Simulation summary

Calculations on Ti4RhZn [#123] with r2SCAN yield a bulk modulus K of 144 GPa.
Calculations on C6H16Cl4N4Pt [#14] with r2SCAN+rVV10 yield a volume of 10.7 Å³ per atom. Experiment gives it a volume of 11.09 Å³/atom (150 K, diffraction).